crystal, symmetry, case, expt., functional, remark, result
B3P2As, I-4m2, "neutral vacancy on the boron sublattice (next to 2 As and 2 P), 30-site supercell", -, PBEsol, -, computed maximum bandgap in the neighbourhood of the Fermi energy 0.380 eV; computed occupied-unoccupied gap 0.000 eV
C40 TaSi2(0001) slab, P6_422, 6.6 Å slab, TaSi2 (P6222): work function = 4.71 eV (298 K), r2SCAN+rVV10, -, work function Φ 4.27 eV
In8Ga4PNSb10, P3m1, -, -, PBEsol, -, E_f 0.01 eV atom⁻¹
V3Ga(010) slab, Cmmm, 4.2 Å slab, -, PW91, -, work function Φ 4.16 eV
SnGe2Se2Te, P3m1, "substitutional indium on the tin site, 1 out of 4", -, PBE, -, energy of substitution 0.09 eV
hexagonal GaTe, P63/mmc, -, "GaTe (C2/m): formation enthalpy = -78 kJ/mol, or -0.40421 eV/atom (298 K, calorimetry)", PBE+D3(BJ), -, E_f -0.31 eV atom⁻¹
WAl4, P1, -, -, SCAN, doubtful, density of states within about 0.4 eV of the Fermi energy 0.267 states/eV per atom
AlIn2N3, Cmc2_1, -, -, HSE06+D3(BJ), doubtful: it includes the strain energy of another functional's geometry, ΔH_mix relative to AlN (P63mc) and InN (P63mc) 7.161 meV/atom
NaLaO2(001) slab, I4_1/amd, 14.2 Å slab, -, LDA, -, ionization energy 3.52 eV
Hf2Au, -, "(001) thin film, ca. 12 Å thick, outermost hafnium exchanged for zirconium", -, PBEsol, -, computed E_g 0.00 eV
monoclinic GaAlO3(001) slab, -, 16.7 Å slab, -, PBE, doubtful: it includes the strain energy of another functional's geometry, surface energy σ 1.33 J/m^2
Co3Si(0001) slab, P6_3/mmc, 7.8 Å slab, -, r2SCAN+rVV10, -, density of states within about 0.2 eV of the Fermi energy 1.217 states/eV per atom
rutile SnO2, -, -, volume = 11.91 Å³/atom (diffraction), MACE-MPA-0+D3(BJ) (machine-learned potential), -, volume 12.3 A^3/atom
InGaNAs(11-20) slab, R3m, 7.2 Å slab, -, PBEsol, -, electron affinity 4.37 eV
TaWMo(100) slab, I4mm, 7.9 Å slab, -, PBEsol, -, surface energy σ 3.95 J/m^2
ordered Si0.5Ge0.25Sn0.25, P3m1, "substitutional phosphorus on the germanium site, 1 out of 9", -, PBEsol, -, a 4.044 Å; c-axis length 6.706 Å; average distance from the dopant site to its 4 nearest neighbors 2.490 Å; relative change in volume per atom -0.618 %
MoAl5, P6_322, "substitutional gallium on the aluminum site (site 2 of 3), 1 out of 30", -, r2SCAN, -, density of states within about 0.4 eV of the Fermi energy 0.189 states/eV per atom
Zr2MoRh3, R-3m, "substitutional tantalum on the zirconium site, -1.5% biaxial strain in the (0001) plane (cubic {111}), 1 in 8 substituted", -, RPBE, doubtful: it includes the strain energy of another functional's geometry, energy of substitution 0.95 eV
NaCl-type MgSe, -, "neutral magnesium self-interstitial, 32-atom simulation cell, Se-rich chemical potentials", -, SevenNet-l3i5 (machine-learned potential), -, defect formation enthalpy ΔH_f 3.93 eV
ordered Hf0.25Ti0.75O2, P-4m2, "substitutional niobium on the titanium site (site 2 of 2), x_Nb = 8.33%", -, PBE, -, a 3.869 Å; c-axis length 9.929 Å; average distance from the dopant site to its 6 nearest neighbors 1.993 Å; relative change in volume per atom 0.864 %
AgGaSbCl(11-20) slab, R3m, 4.4 Å slab, -, HSE06+D3(BJ), -, computed minimum direct energy gap 2.891 eV
ordered Mg0.75Zn0.25O, Pm-3m, "neutral vacancy on the zinc sublattice, 32-site supercell", -, WC, "doubtful: the moment doesn't fit the electron count, so bands are partly filled on this k-mesh", computed maximum bandgap in the neighbourhood of the Fermi energy 3.146 eV; computed occupied-unoccupied gap 0.000 eV
ordered Si0.5Ge0.5, Pm, "neutral oxygen in an interstitial position, 32-site supercell", -, PBE, -, max. displacement of host atoms 0.537 Å
fcc Ti(110) slab, -, 18.6 Å slab, Ti (P63/mmc): mean surface energy = 1.7 J/m², PBE, doubtful: it includes the strain energy of another functional's geometry, surface energy σ 1.86 J/m^2